RuB2 in Pmmn | DFT (PBEsol) | mean atomic volume 9 Å3/atom; vs measured: volume = 8.97 Å³/atom (diffraction)
MnFeNi in I4mm | MEAM (force field) | mean atomic volume 12 Å3/atom
Ce in Fm-3m | r²SCAN+SOC | mean atomic volume 25 Å3/atom; vs measured: Ce (P63/mmc): volume = 34.38 Å³/atom (diffraction)
CdMgZnO3 in P1 | MACE-MPA-0 (machine-learned potential) | mean atomic volume 14 Å3/atom
purple plague (AuAl2) | DFT (PBE) | mean atomic volume 19 Å3/atom; vs measured: volume = 18.00 Å³/atom (diffraction)
spinel ZnAl2S4 | DFT (PBE) | mean atomic volume 18 Å3/atom; vs measured: volume = 17.88 Å³/atom (diffraction)
zinc-blende GaN in F-43m | PET-OMAD-S+D3(BJ) (machine-learned potential) | mean atomic volume 11 Å3/atom; vs measured: GaN (P63mc): volume = 11.52 Å³/atom (diffraction)
HfTaN2 in P-6m2 | PET-OMat-S (machine-learned potential) | mean atomic volume 11 Å3/atom